Simulation summary

AM05 predicts that GeSb2SeTe3 (Imm2) (remark: doubtful: it includes the strain energy of another functional's geometry) has an enthalpy of formation of -0.06 eV atom⁻¹.

hybrid DFT (HSE06) gives WZ AsGa a calculated band-gap energy of 1.28 eV. In the lab, AsGa (phase not stated) shows a band gap of 1.4 eV (cesiated surface).

DFT (r2SCAN) gives a sheet of TiSTe a workfunction of 5.07 eV.

HSE06@PBE gives InP (-4.5% biaxial strain in the (001) plane, other dimensions held) a calculated Eg^dir of 1.599 eV. In the lab, unstrained InP (F-43m) shows a band gap of 1.35 eV (300 K).

PBE0@PBE predicts that BiF10P (P-1) has a calculated band-gap energy of 4.80 eV.

DFT (PBEsol) predicts that Br3CsCu2 (Cmcm) (at 3 GPa) has a lowest q = 0 optical phonon frequency ν_opt (minus sign if imaginary) of 14.76 cm⁻¹, an orientationally averaged electronic relative permittivity εr,∞ of 4.610 and a directionally averaged long-wavelength refractive index of 2.147.

LAK predicts that AuKO (P63/mmc) has a calculated band-gap energy of 0.00 eV.

optB88-vdW predicts that HfPtS4 (P2/m) has a calculated band-gap energy of 0.63 eV.

DFT (PBEsol) predicts that beta-BMo has a DOS within ~0.2 eV of EF of 0.457 states/eV per atom and an average Fermi velocity of 5.670 10⁵ m/s.

SevenNet-l3i5+D3(BJ) (machine-learned potential) gives Al4As3Bi (P3m1) an enthalpy of formation of -0.24 eV atom⁻¹.

DFT (LDA) gives an atomically thin sheet of Pt3S2Se3Te an E_vac − E_CBM of 4.51 eV.

PET-OMAD-S+D3(BJ) (machine-learned potential) gives hexagonal K3Bi (P63/mmc) a bulk modulus of 13 GPa.

DFT (PBE) gives layered perovskite O4RuSr2 (+1% biaxial strain in the (100) plane) a DOS within ~0.2 eV of EF of 0.500 states/eV per atom, a spin polarization near the Fermi level of 6.42 %, a strain energy of 1.689 meV/atom and an average in-plane normal stress (+ tensile, − compressive) of 1.954 GPa.

DFT (r2SCAN) gives MnSe (P63/mmc) (at 16 GPa) (remark: not the ground state; doubtful: it relaxed to a cell whose proportions differ from the given one's by over 8%) a net spin moment of 2.26 Bohr magnetons per atom.

B3LYP gives CK (Immm) a calculated Eg^dir of 4.963 eV.

DFT (PBEsol) gives an atomically thin sheet of S4Se2W3 (remark: doubtful) an E_vac − E_CBM of 3.40 eV.

rev-vdW-DF2 predicts that SeTe3TiW (P3m1) has a cell length a of 3.569 angstrom, a lattice parameter c of 13.67 angstrom, a crystal density of 7.640 g/cc, an average nearest-neighbor distance of 2.687 angstrom, a shortest Te–neighbor distance in the first coordination shell of 2.741 angstrom and a first-shell Te bond distance (max.) of 2.806 angstrom.

CHGNet 0.3.0 (machine-learned potential) predicts that wurtzite AlAs (P63mc) (+1% biaxial strain in the (0001) plane) (remark: without LO-TO splitting) has a highest phonon wavenumber at q = 0 (without LO–TO splitting) of 223 cm⁻¹. Experimentally, unstrained AlAs (zinc blende, F-43m) has a highest zone-centre phonon of 363 cm⁻¹ (Raman).

DFT (PBEsol) gives hexagonal Si2Ta (-2.25% biaxial strain in the (11-20) plane) a calculated band-gap energy of 0.00 eV. In experiments on unstrained Si2Ta (P6422), the band gap is 0 eV (a metal, no gap).

DFT (PBE) predicts that NiAs-type CrTe (+3.6% shear strain between [1-100] and [0001]) has a net spin moment of 1.92 Bohr magnetons per atom. When unstrained CrTe (hexagonal pyrrhotite structure, P63/mmc) is measured, the saturation moment per atom is 1.2 μB (0 K).

optB88-vdW predicts that an atomically thin sheet of In2SSe has a hole effective mass mh* harmonically averaged over directions of 3.697 m_e.

DFT (PBEsol) gives an atomically thin sheet of SSeW (+3% biaxial strain in its plane) a calculated Eg^dir of 1.456 eV.

PBE+D3 gives Ag2BrH (P4/nmm) a hole effective mass mh* harmonically averaged over directions of 0.339 m_e.

SevenNet-0 (machine-learned potential) gives GaLu2Pt8Sb (R3m) an enthalpy of formation of -0.72 eV atom⁻¹.